Calculated properties

KNiSnO₄ (Pnma, #62) by PBE+U => energy of formation -1.48 eV per atom
RhCo (Pm-3m) by PW91 (remark: not the ground state; doubtful: it includes the strain energy of another functional's geometry) => energy relative to the Cmmm structure -36.88 meV/atom
chromium monocarbide (P6̄m2, #187), on the lattice of WC by DFT-r2SCAN => density of states within about 0.2 eV of the Fermi level 0.435 states/eV per atom, mean Fermi velocity 3.537 10⁵ m/s, spin polarisation near the Fermi level -15.09 %, largest spin moment on one atom 1.937 μB
ordered Si₀.₅Ge₀.₅ (Pmm2, #25) by SevenNet-l3i5 (machine-learned potential) => volume 22.0 Å³ per atom
Ru₂Ni₅Ge₂Si₂ (P3m1, #156) by MACE-MPA-0 (machine-learned potential) => shear modulus (Hill average) 39.16 GPa, Young's modulus (Hill average) 109.0 GPa, elastic constant C11 274.5 GPa, elastic constant C12 179.6 GPa, elastic constant C13 103.8 GPa, elastic constant C33 220.5 GPa
ordered W₀.₅Mo₀.₅O₂ (Cmmm, #65) by DFT (LDA) => density of states at the Fermi level 0.295 states/eV per atom
Sn₂CdZnO₄ (P4/mmm, #123) by DFT-PBE => volume 14.4 Å³ per atom
Ba₂PbTiO₆ (Fm3̄m, #225) by SevenNet-l3i5+D3(BJ) (machine-learned potential) => lowest optical phonon at the zone centre (negative if imaginary) 48.30 cm⁻¹
HfTiN₂O (Cm, #8) by DFT-PBEsol => shortest distance from Ti to its first shell of neighbours 1.912 Å, longest distance from Ti to its first shell of neighbours 2.301 Å
ZnSiN2 (R3m), at 15 GPa by MS2 => volume 9.7 Å³ per atom
cuprite (copper(I) oxide), -1% uniaxial strain along [110] by DFT-PBEsol => volume 12.8 Å³ per atom [observed: unstrained Cu2O (Pn-3m): volume = 12.96 Å³/atom (diffraction)]
ordered Zr₀.₅Ti₀.₅O₂ (F4̄3m, #216) by MACE-MPA-0 (machine-learned potential) => energy of formation -3.19 eV per atom [observed: ZrTiO4 (Pbcn): formation enthalpy = -2024.1 kJ/mol (298 K)]
Al3FeCo2Ni2 (I4mm), -0.8% uniaxial strain along [100] by DFT-PBE => net moment 0.65 μB per atom
TiTa₂Al₉ (Fmmm, #69) by vdW-DF-C09 => density of states within about 0.4 eV of the Fermi level 0.265 states/eV per atom
Li₂NiTiS₄ (P2/m, #10) by rSCAN => density of states within about 0.2 eV of the Fermi level 0.144 states/eV per atom, spin polarisation near the Fermi level 70.64 %, largest spin moment on one atom 1.232 μB
AgCuNiSn (F4̄3m, #216) by PW91 => calculated band gap 0.00 eV